DFT results

r2SCAN+rVV10 predicts that GdAsO4 in No. 63 has a density ρ of 6.14 g/cm^3, a ΔE vs. competing phases of 59 meV atom⁻¹ and a cohesive energy (E_coh) of 5.70 eV per atom.

DFT (r2SCAN) predicts that Li2GeO3 in Cc has a volume per atom of 10.5 Å³ per atom. Experimentally, Li2GeO3 (Cmc21) has a volume of 10.66 Å³/atom (diffraction).

DFT (r2SCAN) predicts that BeLiBO3 in No. 9 has a density ρ of 2.63 g/cm^3, a ΔE vs. competing phases of 40 meV atom⁻¹ and a cohesive energy (E_coh) of 6.01 eV per atom.

G0W0 with the Wannier-Mott model (from r2SCAN) predicts that Tl3BSe3 in No. 11 has a lowest direct exciton energy (G0W0+BSE) of 2.13 eV.

r2SCANh predicts that InAgGeS4 in No. 82 has a calculated Eg of 2.58 eV.

r2SCAN+U+rVV10 gives Li13Cr5O18 in C2 a magnetization M of 0.00 Bohr magnetons per atom.

DFT (r2SCAN) predicts that Sc3In in Pmmn has a volume per atom of 23.2 Å³ per atom. As measured, Sc3In (P63/mmc) has a volume of 23.13 Å³/atom (diffraction).

DFT (r2SCAN) predicts that Mg2NiSi in P63/mmc has a magnetization M of 0.00 Bohr magnetons per atom.

r2SCAN+rVV10 gives Si9Sb in No. 160 a formation energy of 0.03 eV per atom.

r2SCAN+U, with Eu²⁺ and U = 5 eV gives cubic perovskite EuCsCl3 a position of the lowest unoccupied 4f level (r2SCAN+U) of 12.6 eV and a r2SCAN+U energy of the highest occupied 4f state of 2.3 eV.

DFT (r2SCAN) predicts that LiFe6Ge6 in P6/mmm has a formation energy of -0.09 eV per atom.

DFT (r2SCAN) gives BeSiN2 in No. 9 a density ρ of 2.90 g/cm^3 and a cohesive energy (E_coh) of 5.76 eV per atom. Experimentally, BeSiN2 (wurtzite, P63mc) has a density of 3.12 g/cm³ (pycnometric).

PBEsol+DMFT at 600 K predicts that pyrochlore Lu2V2O7 in Fd-3m (double counting: following, kelvin: 600) has a smaller of the magnetic-ion shares of the valence and conduction band edge states in DMFT, taken as 0 when no gap exists or a wide band sets it of 84 %.

DFT (r2SCAN) gives ScMnCu in P4122 a magnetization M of 0.00 Bohr magnetons per atom.

DFT (PBE) gives MnNiAs in Pnma a density ρ of 7.81 g/cm^3, a cohesive energy (E_coh) of 4.12 eV per atom and a Fermi-level density of states of 0.59 per eV per atom.

DFT (r2SCAN) predicts that MnNiKS2 in No. 129 has a volume per atom of 19.6 Å³ per atom.